Simulation summary

Task: estimate the DFT-PBEsol result for Hf2Zr2CN2 [R3m] (+1.5% biaxial strain in the (0001) plane).
Answer: electronic density of states near the Fermi level (within about 0.2 eV) 0.439 states/eV per atom, E_strained − E_unstrained 7.537 meV per atom and half-trace of the in-plane stress tensor (compression negative) 5.944 GPa

Task: estimate the DFT-PBEsol result for AgTaNbMo3 [No. 35].
Answer: electronic density of states near the Fermi level (within about 0.2 eV) 0.798 states/eV per atom

Task: estimate the DFT-PBE result for NbVC2 [No. 123].
Answer: electronic density of states near the Fermi level (within about 0.2 eV) 0.508 states/eV per atom and average vF 5.131 10⁵ m/s

Q: What does DFT-PBE give for NiGaZn2 [No. 123] ((001) in-plane biaxial strain of +1.5%)?
A: The electronic density of states near the Fermi level (within about 0.2 eV) is 0.375 states/eV per atom and the half-trace of the in-plane stress tensor (compression negative) is 0.751 GPa.

Task: estimate the DFT-PBEsol result for omega-phase zirconium.
Answer: electronic density of states near the Fermi level (within about 0.2 eV) 0.973 states/eV per atom, average vF 3.403 10⁵ m/s, G_Hill 42.69 GPa, modulus of elasticity (Hill average) 112.3 GPa, single-crystal elastic constant C11 170.9 GPa and single-crystal elastic constant C12 80.29 GPa
Experimentally, it has a shear modulus of 45.1 GPa (ultrasonic interferometry at 6.9-10.9 GPa) and a Young's modulus of 118.3 GPa (ultrasonic velocities).

Task: estimate the DFT (LDA) result for beta1-NiZn ([100] axis strained by +3%, remaining dimensions unchanged).
Answer: electronic density of states near the Fermi level (within about 0.2 eV) 0.314 states/eV per atom

Q: What does rVV10 give for ZrPtSe2Te2 [No. 10]?
A: The electronic density of states near the Fermi level (within about 0.2 eV) is 0.322 states/eV per atom.

Q: What does DFT-PBEsol give for PtAgCuAl [No. 47] ([010] axis strained by +1.6%, remaining dimensions unchanged)?
A: The electronic density of states near the Fermi level (within about 0.2 eV) is 0.381 states/eV per atom, the average vF is 6.951 10⁵ m/s, the E_strained − E_unstrained is 2.381 meV per atom and the axial stress under uniaxial loading (tensile positive) is 3.394 GPa.

Q: What does revTPSS give for HfZrC2 [R-3m]?
A: The electronic density of states near the Fermi level (within about 0.2 eV) is 0.147 states/eV per atom.

Q: What does DFT (LDA) give for SnSi3C2Ge2 [Cmm2] (at 5 GPa)?
A: The electronic density of states near the Fermi level (within about 0.2 eV) is 0.203 states/eV per atom.

Q: What does LDA+SOC give for SnSiGe2 [No. 156] (-3% [11-20] uniaxial strain)?
A: The electronic density of states near the Fermi level (within about 0.2 eV) is 0.082 states/eV per atom.

Q: What does DFT-PBE give for TaNb2Si6 [No. 21]?
A: The electronic density of states near the Fermi level (within about 0.2 eV) is 0.382 states/eV per atom.

Task: estimate the r2SCAN+rVV10 result for BVGe2 [No. 160] (remark: not the ground state).
Answer: electronic density of states near the Fermi level (within about 0.2 eV) 0.499 states/eV per atom, average vF 4.102 10⁵ m/s, DOS spin polarization near EF 40.60 % and largest local magnetic moment (spin contribution) 2.789 μB

Task: estimate the r2SCAN+rVV10 result for Ta2WCN2 [Pm].
Answer: electronic density of states near the Fermi level (within about 0.2 eV) 0.129 states/eV per atom

Task: estimate the PW91 result for Ba3N [No. 193] ([0001] axis strained by +1%, remaining dimensions unchanged).
Answer: electronic density of states near the Fermi level (within about 0.2 eV) 0.782 states/eV per atom

Q: What does rev-vdW-DF2 give for SnSiTe [No. 129] (+2.4% (001) biaxial strain, out-of-plane dimension fixed)?
A: The electronic density of states near the Fermi level (within about 0.2 eV) is 0.473 states/eV per atom and the half-trace of the in-plane stress tensor (compression negative) is 2.636 GPa.

Q: What does DFT-PBE give for TiWCo6 [No. 123] ((001) in-plane biaxial strain of +2.25%)?
A: The electronic density of states near the Fermi level (within about 0.2 eV) is 1.051 states/eV per atom and the half-trace of the in-plane stress tensor (compression negative) is 7.808 GPa.

Q: What does DFT-PBEsol give for Sc4Te2Se [No. 166] ((0001) in-plane biaxial strain of -3%)?
A: The electronic density of states near the Fermi level (within about 0.2 eV) is 0.928 states/eV per atom, the E_strained − E_unstrained is 13.23 meV per atom and the half-trace of the in-plane stress tensor (compression negative) is -3.174 GPa.

Q: What does revPBE give for Mo2CoS4 [No. 12]?
A: The electronic density of states near the Fermi level (within about 0.2 eV) is 0.484 states/eV per atom.

Q: What does DFT-PBE give for Ba2PbSnO6 [No. 123] (-1.5% [100] uniaxial strain) (remark: doubtful)?
A: The electronic density of states near the Fermi level (within about 0.2 eV) is 0.049 states/eV per atom.

Q: What does LAK give for Ni4FeRu3 [R-3m] (at 5 GPa)?
A: The electronic density of states near the Fermi level (within about 0.2 eV) is 0.849 states/eV per atom, the DOS spin polarization near EF is -2.34 % and the largest local magnetic moment (spin contribution) is 3.138 μB.

Q: What does DFT-r2SCAN give for Hf2CdP2 [No. 99] (pressure: 10 GPa)?
A: The electronic density of states near the Fermi level (within about 0.2 eV) is 0.500 states/eV per atom.

Q: What does DFT-r2SCAN give for YHg [No. 221]?
A: The electronic density of states near the Fermi level (within about 0.2 eV) is 0.737 states/eV per atom and the average vF is 4.980 10⁵ m/s.

Task: estimate the DFT-PBEsol result for Na3Bi2 [C2/c] (+2.4% uniaxial strain along [100]) (remark: doubtful).
Answer: electronic density of states near the Fermi level (within about 0.2 eV) 0.302 states/eV per atom

Task: estimate the optB88-vdW+U result for AuAlOSe [No. 160].
Answer: electronic density of states near the Fermi level (within about 0.2 eV) 0.283 states/eV per atom and average vF 8.408 10⁵ m/s

Task: estimate the DFT-PBEsol result for TaVSe5 [No. 107] (pressure: 1.5 GPa).
Answer: electronic density of states near the Fermi level (within about 0.2 eV) 0.645 states/eV per atom

Q: What does DFT-PBEsol give for PtCuAl2 [No. 164]?
A: The electronic density of states near the Fermi level (within about 0.2 eV) is 0.397 states/eV per atom and the average vF is 8.584 10⁵ m/s.

Q: What does PBE+D3(BJ)+SOC give for Sn2SSe3 [No. 156] (with the lattice vectors of W2SSe3)?
A: The electronic density of states near the Fermi level (within about 0.2 eV) is 0.535 states/eV per atom.

Q: What does DFT-PBE give for Ag2CuSn [No. 156]?
A: The electronic density of states near the Fermi level (within about 0.2 eV) is 0.345 states/eV per atom.

Q: What does AM05 give for TiS2 (titanium(IV) sulfide) [No. 164] ([1-100] axis strained by +2.4%, remaining dimensions unchanged) (remark: doubtful)?
A: The electronic density of states near the Fermi level (within about 0.2 eV) is 0.174 states/eV per atom.

Q: What does DFT-PBE give for CoNi2Si6 [No. 164] ((0001) in-plane biaxial strain of -1.5%)?
A: The electronic density of states near the Fermi level (within about 0.2 eV) is 0.178 states/eV per atom, the E_strained − E_unstrained is 5.659 meV per atom and the half-trace of the in-plane stress tensor (compression negative) is -5.076 GPa.

Task: estimate the r2SCAN+rVV10 result for PbGe3 [No. 115] (with the lattice vectors of SnGe3) (remark: doubtful).
Answer: electronic density of states near the Fermi level (within about 0.2 eV) 0.054 states/eV per atom